compound, space group, system, method, cell volume per atom [Å³/atom], experiment
SnGeSi₆, R3m, "biaxial ε_∥ = +1.2%, (0001) plane", GFN1-xTB (tight binding), 24, -
Nb₇MoN₈, P2/m, -, PBEsol, 10, -
ZrHfN₂, P4/nmm, -, PBE, 12, -
vacancy-ordered double perovskite SnCs₂Cl₆, -, "biaxial ε_∥ = -1.2%, (001) plane", vdW-DF-cx, 31, unstrained SnCs2Cl6 (Fm-3m): volume = 30.77 Å³/atom (diffraction)
Al₂YN₃, Immm, -, PBE, 11, -
Ga₄Mn, Im3̄m, "biaxial ε_∥ = +2.4%, (001) plane", PBEsol, 17, -
TaW₂Si₆, C2/m, -, PBEsol, 14, -
WNbSe₂Te₂, P3m1, -, PBE+D3(BJ), 23, -
MgIn2S4, Fd-3m, -, r²SCAN, 22, volume = 21.80 Å³/atom (diffraction)
Ti₂Ni₂N₃F₃, R3, "biaxial ε_∥ = -1%, (0001) plane", PBE, 11, -
SiGe, Imm2, -2.25% biaxial strain in the (100) plane, PBE, 21, -
RuW₇, P4̄m2, -, GFN1-xTB (tight binding), 17, -